SrZnAs2 in Pnma, No. 62 by r2SCAN -> atomic volume 23.1 Å3/atom
Nb2Ni3Ga in P63/mmc, No. 194 by PBE -> atomic volume 13.6 Å3/atom
CaPb in P4/mmm, No. 123 by r2SCAN -> atomic volume 29.4 Å3/atom
PdCrF6 in P-1 by r2SCAN+U -> atomic volume 12.0 Å3/atom
CuRhSe2 in P-3m1, No. 164 by r2SCAN+rVV10 -> atomic volume 16.9 Å3/atom
(PHI3)(PO2I2) in P1, No. 1 by r2SCAN+D4 -> atomic volume 35.6 Å3/atom
CaCdF4 in R-3m by r2SCAN -> atomic volume 13.2 Å3/atom
Ca4CuBN4 in P4/mmm, No. 123 by PBE -> atomic volume 15.0 Å3/atom
OsRhSb5Se in P1, No. 1 by r2SCAN+rVV10 -> atomic volume 24.3 Å3/atom
KCaF3 in P4/mmm, No. 123 by r2SCAN -> atomic volume 15.9 Å3/atom
BaMnO2 in Ima2 by r2SCAN -> atomic volume 17.1 Å3/atom
Na5LiO3 in P-1, No. 2 by PBE -> atomic volume 14.0 Å3/atom
NbPtGe in Pnma, No. 62 by PBE -> atomic volume 16.3 Å3/atom
Rb2PtTe2 in Immm by HSEsol -> atomic volume 34.1 Å3/atom
BaV2O6 in Fd-3m, No. 227 by r2SCAN -> atomic volume 12.9 Å3/atom
W2HI2Br3 in Ama2, No. 40 by r2SCAN+U+rVV10 -> atomic volume 32.2 Å3/atom
KCu2F5 in Pmc21, No. 26 by r2SCAN -> atomic volume 15.8 Å3/atom
WNiB2 in Pnma, No. 62 by PBE -> atomic volume 9.3 Å3/atom
Rh3Ga in Pmmn, No. 59 by PBE -> atomic volume 14.2 Å3/atom
ReB2-type MnB2 by PBEsol -> atomic volume 7.5 Å3/atom; vs experimental value: MnB2 (P6/mmm): volume = 7.93 Å³/atom (diffraction)
Na3Pt10Si5 in R32, No. 155 by r2SCAN -> atomic volume 16.9 Å3/atom
KSr3VAs4 in R3m, No. 160 by PBE -> atomic volume 30.1 Å3/atom
H3B7O9 in R3, No. 146, no spin by PBE -> atomic volume 27.0 Å3/atom
α-CoV2O6 in C2/m by r2SCAN -> atomic volume 11.2 Å3/atom; vs experimental value: CoV2O6 (C2): volume = 11.12 Å³/atom (diffraction)
V3O5(OH) in Pmn21, No. 31 by r2SCAN -> atomic volume 9.1 Å3/atom
VOF in Pca21 by PBE -> atomic volume 11.0 Å3/atom
LiTlHfSe3 in Cmcm, No. 63 by r2SCAN -> atomic volume 24.4 Å3/atom
CoWN2 in P63/mmc, No. 194 by PBE -> atomic volume 9.7 Å3/atom
Ca3Zn5Ge in Ima2 by r2SCAN -> atomic volume 20.5 Å3/atom
NiAs-type CoSe by r2SCAN -> atomic volume 15.7 Å3/atom; vs experimental value: volume = 15.12 Å³/atom (diffraction)
Ca3Mg2B14 in I4/mmm, No. 139, no spin by r2SCAN -> atomic volume 11.6 Å3/atom
Sr2MnPtO6 in Fm-3m, No. 225 by PBE -> atomic volume 12.2 Å3/atom